Calculated properties

Within HSEsol, inverse spinel magnesium ferrite (Imma) is found to have a static dielectric constant κ of 14.0. Experiment gives MgFe2O4 (Fd-3m) a static permittivity of 8.5 (298 K). Within BLYP, lithium fluoride (LiF) (Fm-3m) is found to have a static dielectric constant κ of 12.6. As measured, it has a static permittivity of 9 (cubic). zincblende gallium phosphide was studied in HSEsol, where its static dielectric constant κ equals 10.9. As measured, it has a static permittivity of 10.75 (zincblende, 1.6 K, C-O pair spectrum). GdScO3 (Pnma) was studied in RPBE, where its static dielectric constant κ equals 35.0. In the lab, it shows a static permittivity of 23.8 (capacitance at room temperature). Within PBE0, rocksalt cobalt(II) oxide (Fm-3m) is found to have a static dielectric constant κ of 13.6. In experiments on it, the static permittivity is 13 (295 K, IR reflectance fit). low-barium disilicate was studied in r²SCAN+D3, where its static dielectric constant κ equals 7.5. Measurements on it find a static permittivity of 6.7 (polycrystal, 92% dense, Hakki-Coleman resonator). perovskite KZnF3 (Pm-3m) was studied in RPBE, where its static dielectric constant κ equals 11.9. Experimentally, KZnF3 (Pm-3m) has a static permittivity of 8.6 (single crystal, infrared reflectivity at room temperature). rocksalt calcium oxide was studied in r²SCAN+D3, where its static dielectric constant κ equals 13.5. In the lab, CaO (Fm-3m) shows a static permittivity of 12 (NaCl type). Within r²SCAN+rVV10, cubic perovskite barium zirconate is found to have a static dielectric constant κ of 49.9. In experiments on BaZrO3 (Pm-3m), the static permittivity is 43 (ceramic, at 1 MHz). rocksalt rubidium bromide (Fm-3m) was studied in DFT (PBEsol), where its static dielectric constant κ equals 5.3. Measurements on it find a static permittivity of 4.64 (NaCl structure, 298 K, at 1.6 kHz). corundum-type Mg4Ta2O9 was studied in PBE0, where its static dielectric constant κ equals 12.0. As measured, it has a static permittivity of 11.5 (powder, microwave dielectric measurement). Within r²SCAN+rVV10, with HSE06's ε∞, BaSm2CuO5 (Pnma) is found to have a static dielectric constant κ of 17.9. In experiments on it, the static permittivity is 16.5 (at 9.9 GHz). Within r²SCAN+D3, cubic strontium fluoride (Fm-3m) is found to have a static dielectric constant κ of 6.5. Measurements on it find a static permittivity of 6.5 (fluorite, 298 K). Within DFT (PBEsol), orthorhombic LaGaO3 (Pnma) is found to have a static dielectric constant κ of 27.1. In experiments on it, the static permittivity is 25 (single crystal). Within DFT (r2SCAN), CsCl-type thallium bromide is found to have a static dielectric constant κ of 56.4. Experiment gives it a static permittivity of 30 (CsCl type, at 0.5-1 MHz). wurtzite GaN (P63mc) was studied in DFT (r2SCAN), where its static dielectric constant κ equals 9.9. Experimentally, GaN (P63mc) has a static permittivity of 8.9 (wurtzite). rocksalt rubidium chloride was studied in HSE06+D3, where its static dielectric constant κ equals 4.7. In the lab, it shows a static permittivity of 4.9 (NaCl structure, 300 K). Within PBE+D3, rocksalt sodium bromide is found to have a static dielectric constant κ of 6.1. Experimentally, it has a static permittivity of 6 (single crystal, 293 K, at 1 MHz). Within HSEsol, BaY2ZnO5 (Pnma) is found to have a static dielectric constant κ of 18.7. Experiment gives it a static permittivity of 15.4 (ceramic, at 10 GHz). Within DFT (PBEsol), ferroelectric lithium niobate is found to have a static dielectric constant κ of 38.6. Experiment gives LiNbO3 (R3c) a static permittivity of 28 (single crystal, 298 K, component along modulating field). chalcopyrite zinc tin phosphide was studied in revPBE+D3, where its static dielectric constant κ equals 13.7. Measurements on it find a static permittivity of 10 (chalcopyrite, 300 K). rocksalt barium oxide (Fm-3m) was studied in r²SCANh, where its static dielectric constant κ equals 51.8. In the lab, it shows a static permittivity of 34 (dielectric measurement up to radio frequencies). Within r²SCAN0, layered perovskite neodymium dititanate is found to have a static dielectric constant κ of 33.2. In the lab, it shows a static permittivity of 36.5 (ceramic, at 9.1 GHz). zincochromite (zinc chromite) was studied in HSEsol, where its static dielectric constant κ equals 9.0.